Computed values

At the r²SCAN level, InGeO$_{3}$ (space group P$\bar{3}$1m) shows an a of 5.316 angstrom, a unit-cell edge length c of 5.959 angstrom, a crystal density of 5.362 g/cc, a mean distance to the closest neighbouring atom of 1.862 angstrom and an avg. distance from Ge to its 3 NNs of 1.786 angstrom.

According to rSCAN, Pt$_{4}$SO$_{3}$ (space group I$\bar{4}$2m) has a N(E) within ~0.4 eV of E$_{F}$ of 0.169 states/eV per atom.

According to GW (G0W0 from HSE06), M-YTaO4 (space group C2/c) has a theoretical direct gap E$_{g}$,dir of 6.557 eV. As measured, it has an optical gap of 5.0 eV (single crystal, absorption edge from Tauc plots of polarized transmittance).

At the AM05 level, Mg$_{4}$HgO$_{5}$ (space group C2/m) (remark: doubtful: it includes the strain energy of another functional's geometry) shows a formation energy from the elements of -2.22 eV per atom.

At the r²SCAN level, In$_{2}$Al$_{3}$P$_{4}$Sb (space group R3m) ((11$\bar{2}$0) biaxial strain, ε = +2%) shows a frequency of the lowest Γ-point optical mode (negative values denote imaginary frequencies) of 44.13 cm-1.

At the BEEF-vdW level, SrCa3S4 (space group P4/mmm) (-0.75% uniaxial strain along [110]) shows a theoretical direct gap E$_{g}$,dir of 2.621 eV.

According to DD-RSH-CAM, AuAsO$_{2}$ (space group P2$_{1}$/m) ((001) biaxial strain, ε = -0.8%) has a theoretical energy band gap of 2.81 eV.

According to HSE12s, Mg$_{2}$Si (space group Fm$\bar{3}$m) (pressurized to 1.5 GPa) has a cell volume per atom of 20.6 A^3/atom. In experiments on Mg2Si (Fm-3m) at ambient pressure, the volume is 21.34 Å³/atom (diffraction).

At the DD-PBE0 level, LiZn2GaO4 (space group I-42m) shows a theoretical energy band gap of 4.24 eV.

According to SCAN, MgLa$_{2}$Y (space group P4mm) has a cell volume per atom of 32.4 A^3/atom.

At the GGA-PBEsol level, Ti$_{4}$MgCd (space group Cmmm) shows a theoretical energy band gap of 0.00 eV.

At the HSE06+D3(BJ) level, Sn$_{2}$SiS$_{2}$Se$_{4}$ (space group P3m1) shows a formation energy from the elements of -0.45 eV per atom.

According to MGGAC, RbKPdH$_{2}$ (space group I4mm) has a directionally averaged hole effective mass (harmonic mean) of 1.294 mₑ.

At the MACE-MPA-0 (machine-learned potential) level, V$_{2}$Ir$_{3}$In (space group P4/mmm) shows a formation energy from the elements of -0.36 eV per atom.

At the PET-OMAD-S (machine-learned potential) level, GaAl$_{4}$As$_{2}$Sb$_{3}$ (space group I$\bar{4}$m2) (remark: without LO-TO splitting) shows a highest phonon wavenumber at q = 0 (without LO–TO splitting) of 346 cm-1.

At the r²SCAN level, Li2BaP2 (space group I4/mmm) shows a formation energy from the elements of -1.00 eV per atom.